Computed values

Crystal, Space group, Case, Theory, Remark, Result, measured
BaSrHfTiO6, Pmmm, -, DFT-PBE, -, average volume per atom 14 Å3/atom, -
In3AlP4, Pmmm, -, DFT-PBEsol, -, a-axis length 3.679 Å; length of lattice vector b 3.836 Å; unit-cell parameter c 11.26 Å; theoretical density 5.177 g cm⁻³; average nearest-neighbor distance 2.681 Å, -
PbGe5C2, P3m1, -, DFT (LDA), -, average volume per atom 20 Å3/atom, -
La2Sb, I4/mmm, "+2% biaxial strain in the (001) plane, other dimensions held", BLYP, -, D(E) averaged from about 0.2 eV below to about 0.2 eV above EF 1.470 states/eV per atom, -
zinc-blende InSb, F-43m, "+2.4% uniaxial strain along [111], other dimensions held", PET-MAD-S 1.6 (machine-learned potential), -, E_strain 5.193 meV per atom; tension-positive uniaxial stress 1.914 GPa, -
CrN, I4/mmm, -, MACE-MPA-0 (machine-learned potential), -, G_VRH 37.95 GPa; VRH Young's modulus 104.8 GPa; Poisson's ratio νH in the Hill approximation 0.380; longitudinal wave speed cL in a polycrystal 5.565 km s⁻¹; transverse sound velocity vt of the polycrystalline aggregate 2.448 km s⁻¹; Debye temperature from elastic constants 400.8 K, "CrN (B1-NaCl, Fm-3m): Young's modulus 400 GPa; CrN (Fm-3m): Poisson's ratio 0.22 (film)"
Ge2OF5, C2/m, -, DFT-PBE, doubtful: it includes the strain energy of another functional's geometry, enthalpy of formation -2.1 eV/atom, -
TiTaNbC3, I4mm, +0.8% biaxial strain in the (001) plane, MS2, -, D(E) averaged from about 0.2 eV below to about 0.2 eV above EF 0.326 states/eV per atom, -
cubic KBH4, F-43m, -, HSE06@PBE, -, calculated band gap 7.5 eV, -
MnFePd6, P4/mmm, -, DFT-r2SCAN, -, magnetic moment per atom 1.2 μ_B/atom, -
K2BrI, P4/mmm, -, HSE06@PBE, -, calculated minimum direct energy gap 4.235 eV, -
Ti2VCN2, C2, C2 order, GFN1-xTB (tight binding), -, G_VRH 121.0 GPa; VRH Young's modulus 311.1 GPa; highest Γ-point phonon frequency of the simulation cell 632.7 cm^-1; relative energy vs. Immm ordering 14.54 meV per atom; Poisson's ratio νH in the Hill approximation 0.286; longitudinal wave speed cL in a polycrystal 8.247 km s⁻¹, -